{"compound": "tetragonal Bi₂Mg₂NaK", "space_group": "P4mm", "system": "neutral vacant magnesium site (Va_{Mg}), 24-atom cell", "method": "r²SCANh", "calculated largest spacing between adjacent energy levels near the Fermi level [eV]": 0.511, "calculated energy gap between occupied and unoccupied states [eV]": 0.000}
{"compound": "monoclinic Cd₄BeTe₅", "space_group": "Cm", "system": "selenium substitutional on tellurium (Se_{Te}) (next to 1 Be), 1 in 15", "method": "HSE06", "calculated largest spacing between adjacent energy levels near the Fermi level [eV]": 1.718, "calculated energy gap between occupied and unoccupied states [eV]": 1.718}
{"compound": "KH4F5", "space_group": "I41/a, tetragonal", "system": "K-site Rb, 1 out of 4", "method": "HSE06", "calculated largest spacing between adjacent energy levels near the Fermi level [eV]": 9.756, "calculated energy gap between occupied and unoccupied states [eV]": 9.756}
{"compound": "tetragonal Fr₂AsCl₅", "space_group": "I4mm", "system": "bromine substitutional on chlorine (Br_{Cl}) (site 2 of 2), 1 in 20", "method": "r2SCAN", "remark": "doubtful: the cell isn't fully relaxed", "calculated largest spacing between adjacent energy levels near the Fermi level [eV]": 3.435, "calculated energy gap between occupied and unoccupied states [eV]": 3.435}
{"compound": "rhombohedral ZnCd₂S₂Se", "space_group": "R3", "method": "HISS+SOC", "calculated largest spacing between adjacent energy levels near the Fermi level [eV]": 2.289, "calculated energy gap between occupied and unoccupied states [eV]": 2.289}
{"compound": "orthorhombic Zn₂CdSTe₂", "space_group": "C222", "method": "HSE06", "calculated largest spacing between adjacent energy levels near the Fermi level [eV]": 0.641, "calculated energy gap between occupied and unoccupied states [eV]": 0.641}
{"compound": "alpha-PbO", "space_group": "P4/nmm", "system": "Ti substituting for Pb, 1 in 16", "method": "r²SCANh+SOC", "calculated largest spacing between adjacent energy levels near the Fermi level [eV]": 1.744, "calculated energy gap between occupied and unoccupied states [eV]": 0.315, "expt.": "PbO (P4/nmm): band gap 1.94 eV (an indirect gap, at 300 K, by optical absorption, on a single crystal)"}
{"compound": "rhombohedral BiBa₂SbO₆", "method": "vdW-DF3-opt1", "calculated largest spacing between adjacent energy levels near the Fermi level [eV]": 1.860, "calculated energy gap between occupied and unoccupied states [eV]": 1.860}
{"compound": "Ga₂In₂Se₃Te", "system": "neutral vacant selenium site (Va_{Se}) (site 2 of 3) in a sheet, 32-atom cell", "method": "HISS+SOC", "calculated largest spacing between adjacent energy levels near the Fermi level [eV]": 1.704, "calculated energy gap between occupied and unoccupied states [eV]": 1.704}
{"compound": "SrSnO3", "space_group": "P21/m", "system": "P substituting for O (site 2 of 3), 1 in 18", "method": "DD-r²SCANH", "calculated largest spacing between adjacent energy levels near the Fermi level [eV]": 3.189, "calculated energy gap between occupied and unoccupied states [eV]": 3.189, "net magnetic moment of the simulation cell (spin only) [μ_B]": 1, "largest atomic spin magnetic moment [μ_B]": 0.528, "expt.": "undoped SrSnO3 (Pnma): band gap 3.93 eV"}
{"compound": "orthorhombic Bi₃AsS₆", "space_group": "Cmc2₁", "system": "antimony substitutional on bismuth (Sb_{Bi}) (site 1 of 2), 16.7% Sb", "method": "LDA", "remark": "doubtful: the cells may differ in a second way, such as a distortion that only some of them made, so their differences needn't come from the stated change", "calculated largest spacing between adjacent energy levels near the Fermi level [eV]": 1.194, "calculated energy gap between occupied and unoccupied states [eV]": 1.194}
{"compound": "triclinic InBiTe₃", "space_group": "P1̄", "method": "DSH", "calculated largest spacing between adjacent energy levels near the Fermi level [eV]": 1.023, "calculated energy gap between occupied and unoccupied states [eV]": 1.023}